- beta-selenium dioxide: r²SCAN+rVV10 average volume per atom 13.9 A^3/atom [experiment: SeO2 (P42/mbc): volume = 14.58 Å³/atom (139 K, diffraction)]
- EuGe₃Pt (I4mm): PBE max. atomic moment 6.77 Bohr magnetons, μ_0M_s 0.00 T, absolute DOS spin polarization at E_F 0.0 %, energetic preference for ferromagnetism over the lowest-lying alternative ordering -8 meV per magnetic atom [experiment: saturation moment per atom = 1.3 μB (BaNiSn3-type tetragonal, single crystal, in a saturating field, 1.85 K, magnetisation)]
- BGe₃Ta₅ (P6₃/mcm): PBE average volume per atom 15.4 A^3/atom
- B₄PS₃ (P2/m): HSE06 net magnetic moment μ 0.00 μB per atom
- AuGa₃ (P4/nmm): r2SCAN density ρ 8.81 g/cm^3, formation energy ΔE_cp relative to the most competing phases 62 meV per atom, crystal binding energy relative to isolated atoms 3.09 eV atom⁻¹, density of states at the Fermi level 0.30 per eV per atom
- BrH₂O₂Sc (P1̄): r²SCAN+rVV10 average volume per atom 12.3 A^3/atom
- AlSi₂Te₅Tl (P1): r²SCAN+rVV10 formation energy -0.15 eV atom⁻¹
- CaCdCs₄Se₄ (I4̄): HSE06 under pressure (with r²SCAN+rVV10's cells and pressures) derivative of the minimum direct HSE06 bandgap with respect to ln V -3.90 eV
- F₆FeFr (R3̄): r²SCAN+U (remark: the magnetic order is undecided) net magnetic moment μ 0.00 μB per atom
- Re5CoAl3 (Fmm2): r2SCAN average volume per atom 13.7 A^3/atom
- RbCa2InBr6 (Pmn21): r²SCAN+rVV10 net magnetic moment μ 0.00 μB per atom
- NaMnPO₄·3H₂O (P3): r²SCAN+U+rVV10 average volume per atom 8.3 A^3/atom